Computed values

rock-salt scandium mononitride, -3% biaxial strain parallel to (110) | PET-OMat-S (machine-learned potential) (remark: without LO-TO splitting) | highest zone-center phonon: 380 cm-1 [measured: ScN (Fm-3m): highest zone-centre phonon = 340.7 cm⁻¹ (film, spectroscopic ellipsometry)]
Ag5InF8 [C2/m] | PET-MAD-S 1.6 (machine-learned potential) | volume: 15.6 Å³/atom
KAgAsCl$_6$ [C2] | HSE06 (remark: doubtful: the average over energy may be far from the value at the Fermi level itself, and can even change the other way) | density of states within about 0.2 eV of the Fermi level: 0.539 states/eV per atom
PdNi2Al [P4/mmm], -0.5% uniaxial strain along [001] | HISS (remark: doubtful: the cell isn't fully relaxed) | calculated band gap: 0.00 eV
BeZnS$_2$ [I$\bar{4}$2d] | PBEsol | bulk modulus: 88 GPa
TiMo$_4$AlC$_2$ [P$\bar{6}$m2] | HSE06 (remark: without LO-TO splitting) | highest zone-center phonon: 682 cm-1
VGa [Cmcm], same cell size and shape as TaGa | HSE06 | density of states within about 0.2 eV of the Fermi level: 0.241 states/eV per atom | mean Fermi velocity: 3.396 10⁵ m/s
NbZn [P2$_1$/m] | PBEsol | volume: 15.6 Å³/atom
NiAu$_2$In [P4/mmm], same cell size and shape as PdAu$_2$In | HSEsol | magnetic moment: 0.07 μB/atom
YPdHgGe$_2$ [I$\bar{4}$m2] | PBEsol | lowest optical phonon at the zone centre (negative if imaginary): 49.08 cm⁻¹
LaGeTaO$_6$ [P$\bar{3}$1c] | r²SCAN+D3(BJ)-ATM | electron effective mass: 1.10 m_e
NaMoCl$_6$ [R$\bar{3}$], uniaxial [0001] strain of +1% | OFR2 | density of states within about 0.2 eV of the Fermi level: 0.644 states/eV per atom | spin polarisation near the Fermi level: 99.99 % | largest spin moment on one atom: 0.893 μB | energy relative to the unstrained cell: -0.121 meV/atom | uniaxial stress, positive in tension: 0.264 GPa
thorium nitride bromide [P4/nmm] | PBEsol (remark: doubtful: it relaxed to a cell whose proportions differ from the given one's by over 8%) | volume: 20.6 Å³/atom
LiInS2 [R-3m] | MACE-MPA-0 (machine-learned potential) | lowest optical phonon at the zone centre (negative if imaginary): 138.3 cm⁻¹
caesium dichloroiodide [P6$_3$/mmc] | PBEsol | formation energy: -1.23 eV/atom [measured: CsICl2 (R-3m): formation enthalpy = -511 kJ/mol (powder, reaction calorimetry with aqueous silver nitrate)]
Nb2WSi6 [C222], on the lattice of V2WSi6 | PBEsol | electron-phonon coupling constant λ: 0.322 | electrons' mean free path at 300 K: 8.658 nm
BeCdZn$_2$Se$_4$ [Cm] | MGGAC | calculated band gap: 2.69 eV
SnGeSi$_4$ [P3m1], uniaxial [0001] strain of +1.6% | HSE06 | volume: 23.0 Å³/atom
Ta2VN3 [Cm] | LDA | density of states within about 0.2 eV of the Fermi level: 0.107 states/eV per atom
In5AlN6 [P3m1] | LDA | volume: 14.3 Å³/atom
Mn2FeRu [Pmm2], at 4 GPa | HSE06 | calculated band gap: 0.00 eV
CdSb$_2$PbO$_6$ [R3] | LDA | formation energy: -1.20 eV/atom
La$_3$As$_2$Te [Immm] | SevenNet-0 (machine-learned potential) | volume: 31.0 Å³/atom
Ti2AgZnGa2 [P-6m2], at 12 GPa | r2SCAN | volume: 14.5 Å³/atom
LuGa3Al2P6 [P3m1] | LDA | formation energy: -0.51 eV/atom
WMoCrC3 [P-6] | PET-OMat-S (machine-learned potential) | formation energy: -0.11 eV/atom
BaMg$_2$Cu$_2$ [I4/mmm], uniaxial [001] strain of -0.75% | SG4 | density of states within about 0.2 eV of the Fermi level: 0.581 states/eV per atom | energy relative to the unstrained cell: 0.213 meV/atom | uniaxial stress, positive in tension: -0.251 GPa
Hf$_2$Zr$_3$In [P4/mmm] | r2SCAN | density: 9.058 g/cm³ | mean distance to the nearest neighbour: 3.163 Å | lattice constant a: 3.166 Å | lattice constant c: 13.64 Å | mean distance from the In site to its 12 nearest neighbours: 3.194 Å
Bi$_2$STeI$_2$ [P3m1] | optPBE-vdW (remark: without LO-TO splitting) | highest zone-center phonon: 214 cm-1
La$_2$NiAg [R3m] | mBEEF | density of states within about 0.2 eV of the Fermi level: 0.827 states/eV per atom | mean Fermi velocity: 2.935 10⁵ m/s
MgCd$_3$SeTe$_3$ [P3m1], uniaxial [11$\bar{2}$0] strain of -1.5% | PET-MAD-S 1.6 (machine-learned potential) | volume: 33.1 Å³/atom
Zr$_2$NbTaN$_4$ [Pmm2] | PBEsol | lowest optical phonon at the zone centre (negative if imaginary): 127.1 cm⁻¹ | electron-phonon coupling constant λ: 0.551 | electrons' mean free path at 300 K: 4.948 nm